Simulation summary

tetragonal Fe2CoPd5 [P4/mmm] / r2SCAN+rVV10 / magnetization M: 1.30 μB per atom
rhombohedral Rb2Sn2O3 [R-3m], +1% biaxial strain in the (0001) plane / PBE / cell volume per atom: 25.1 Å³/atom [expt.: unstrained Rb2Sn2O3 (R-3m): volume = 23.07 Å³/atom (diffraction)]
TiTaO4 [P-421m], -2.25% biaxial strain in the (001) plane, other dimensions held / PBEsol / magnetization M: 0.12 μB per atom
trigonal Mg2SnSe3 [P-3m1] / LDA / directionally averaged hole effective mass (harmonic mean): 0.290 m0